In experiments on unstrained SrTiO3 (cubic perovskite, Pm-3m), the highest zone-centre phonon is 546 cm⁻¹ (earlier experimental reports).
Q: What does PET-OMAD-S (machine-learned potential) give for cubic strontium titanium trioxide in Pm-3m, cubic ((111) in-plane biaxial strain of -3%) (remark: without LO-TO splitting)?
A: The ω_max(Γ) is 597 cm^-1.

Q: What does SevenNet-0 (machine-learned potential) give for orthorhombic CuRbS3Th in Cmcm, orthorhombic (remark: without LO-TO splitting)?
A: The ω_max(Γ) is 308 cm^-1.

Task: estimate the LDA result for Sr2AsF in P4/mmm (remark: without LO-TO splitting).
Answer: ω_max(Γ) 257 cm^-1

Task: estimate the MACE-MPA-0 (machine-learned potential) result for trigonal Al2B3GaP6 in P3m1, trigonal (remark: without LO-TO splitting).
Answer: ω_max(Γ) 560 cm^-1

Task: estimate the PET-OMat-S (machine-learned potential) result for Ni5Zn2Al3 in P4/mmm (remark: without LO-TO splitting).
Answer: ω_max(Γ) 340 cm^-1

Task: estimate the revPBE+D3(BJ) result for Al3PAs2 in Imm2 (at 6 GPa) (remark: without LO-TO splitting).
Answer: ω_max(Γ) 482 cm^-1

Experimentally, Mg2Si (Fm-3m) has a highest zone-centre phonon of 267 cm⁻¹ (at 300 K).
Task: estimate the PBEsol result for antifluorite dimagnesium silicide (remark: without LO-TO splitting).
Answer: ω_max(Γ) 281 cm^-1

Task: estimate the PBE result for PbSiC2 in P-4m2 (remark: without LO-TO splitting).
Answer: ω_max(Γ) 652 cm^-1

Q: What does SevenNet-l3i5 (machine-learned potential) give for Zn2SeTe in P3m1 (+3% uniaxial strain along [0001], other dimensions held) (remark: without LO-TO splitting)?
A: The ω_max(Γ) is 177 cm^-1.

Q: What does MACE-MPA-0 (machine-learned potential) give for orthorhombic CrO6W in Pmma, orthorhombic (remark: without LO-TO splitting)?
A: The ω_max(Γ) is 1012 cm^-1.

Task: estimate the PET-MAD-S 1.6 (machine-learned potential) result for InGa2P2As in Imm2 (remark: without LO-TO splitting).
Answer: ω_max(Γ) 349 cm^-1

Task: estimate the LCBOP (force field) result for a two-dimensional (2D) nanosheet of carbon (+1% in-plane uniaxial strain perpendicular to the shortest lattice vector) (remark: without LO-TO splitting).
Answer: ω_max(Γ) 1510 cm^-1